Simulation summary

Calculations on a nanosheet of GeSe (germanium selenide) (space group R-3m) (1-layer) with HSE06 yield a calculated E_g^dir of 3.269 eV and a harmonic average of the effective mass of holes over crystal directions of 1.609 m₀. In experiments on GeSe (Pnma), the smallest direct gap is 1.52 eV (nanostructure, 4 layers, diffuse reflectance). With HSE06, we obtain for MgPb4S4Se (space group C2/m) a calculated E_g^dir of 1.549 eV. With HSEsol, we obtain for BeCd3Te4 (space group I-42m) a calculated E_g^dir of 1.879 eV. With HLE17, we obtain for K2BC3N3 (space group Fdd2) a calculated E_g^dir of 2.821 eV. Calculations on a SrInAlGe2(11-20) slab (space group P3m1) (4.4 Å slab) with HSE12s yield a calculated E_g^dir of 0.832 eV. Calculations on the (110) surface of Sr3PbTe4 (space group P4/mmm) (16.4 Å film) with N12-SX yield a calculated E_g^dir of 2.010 eV. With LDA, we obtain for a GeSc2Te4(100) slab (space group I-4m2) (5.9 Å slab) a calculated E_g^dir of 1.162 eV. With r2SCAN, we obtain for the (001) surface of Li2Cu2TiS4 (space group I-42m) (22.5 Å film) a calculated E_g^dir of 2.026 eV. With HSE06, we obtain for the (100) facet of SrO2 (strontium peroxide) (space group Cmcm) (12.9 Å slab) a calculated E_g^dir of 3.989 eV. Calculations on BaMgBiF (space group P4/nmm) with HSE06 yield a calculated E_g^dir of 1.503 eV and a harmonic average of the effective mass of holes over crystal directions of 0.378 m₀. Experimentally, BaMgBiF (P4/nmm) has a band gap of 0.9 eV (LaOAgS-type (1111) tetragonal, powder, diffuse reflectance). Calculations on wurtzite cadmium telluride with PBEsol yield a calculated E_g^dir of 0.715 eV. In the lab, CdTe (P63mc) shows a band gap of 1.47 eV (film, UV-Vis absorption). With HISS, we obtain for a nanosheet of ordered HfSe0.5Te1.5 (space group Pm) (1-layer) (remark: doubtful) a calculated E_g^dir of 0.586 eV. With HISS+SOC, we obtain for a slab model of the (010) surface of ScAlO3 (scandium aluminate) (with a thickness of about 8 Å, orientation given in the ordered crystal's own axes) a calculated E_g^dir of 5.724 eV. Calculations on a FrNa2Bi(100) slab (space group Pmmn) (8.2 Å slab) with HSE06 (remark: doubtful: the gap is so narrow that the bands may be crossed or inverted) yield a calculated E_g^dir of 0.180 eV. Calculations on the (11-20) surface of Hg3ZnSe2Te2 (space group R3m) (6.6 Å film) with HSE06 yield a calculated E_g^dir of 1.618 eV. With HSE06, we obtain for a (101) film of Ra2TeH2 (about 8 Å thick (on the ordered crystal's own axes)) a calculated E_g^dir of 2.267 eV. Calculations on Na2TaVSe4 (space group P-6m2) with HSE06 (remark: doubtful: the gap is so narrow that the bands may be crossed or inverted) yield a calculated E_g^dir of 0.020 eV. With r2SCAN, we obtain for the (010) surface of Sr2SiO4 (space group Fddd) (5.1 Å film) a calculated E_g^dir of 3.242 eV. With N12-SX, we obtain for a HgGaSbTe(11-20) slab (space group R3m) (11.1 Å slab) a calculated E_g^dir of 1.213 eV. With sX-LDA, we obtain for inverse perovskite Ba3GeO (space group Pnma) a calculated E_g^dir of 0.381 eV. In experiments on Ba3GeO (Pnma), the optical gap is 0.58 eV (at an unstated temperature, by diffuse reflectance, on a polycrystal). Calculations on a Rb2ZrCl4Br2(101) slab (space group I4/m) (6.0 Å slab) with HSE12 yield a calculated E_g^dir of 5.082 eV. When bulk Rb2ZrCl4Br2 (alloy, Fm-3m) is measured, the optical gap is 3.78 eV (optical band gap). Calculations on the (010) surface of BaScAuS3 (space group P21/m) (7.8 Å film) with r2SCAN yield a calculated E_g^dir of 2.379 eV. Calculations on a nanosheet of ordered Sb2SSe0.5Te1.5 (space group Cm) (1-layer) with vdW-DF-C09 yield a calculated E_g^dir of 1.093 eV. With HSE06, we obtain for the (110) facet of PbZrF6 (lead hexafluorozirconate) (space group Cmme) (12.5 Å slab) a calculated E_g^dir of 6.766 eV. With HISS, we obtain for an AlSiO3(10-10) slab (space group P-31m) (12.3 Å slab) a calculated E_g^dir of 5.902 eV. With PBEsol, we obtain for the (001) surface of BaAuBiSe3 (space group P21/m) (9.1 Å film) a calculated E_g^dir of 1.123 eV. With HSE06, we obtain for a Li2Ba2ZrS5(010) slab (space group C2/m) (4.0 Å slab) a calculated E_g^dir of 3.537 eV. With rVV10, we obtain for a nanosheet of ordered GeS0.5Te0.5 (space group Pmc21) (2-layer) a calculated E_g^dir of 0.817 eV. With HSE12+SOC, we obtain for an In3Al2NP4(010) slab (space group Cm) (7.8 Å slab) a calculated E_g^dir of 2.583 eV. Calculations on Pb2CdSn2S5 (space group R-3m) with r2SCAN+rVV10+SOC yield a calculated E_g^dir of 0.226 eV. With HSE06, we obtain for IrAsTe (space group Pmn21) a calculated E_g^dir of 1.871 eV and a harmonic average of the effective mass of holes over crystal directions of 0.258 m₀. With HSE12s, we obtain for MgB2F8 (space group C2/m) a calculated E_g^dir of 11.53 eV.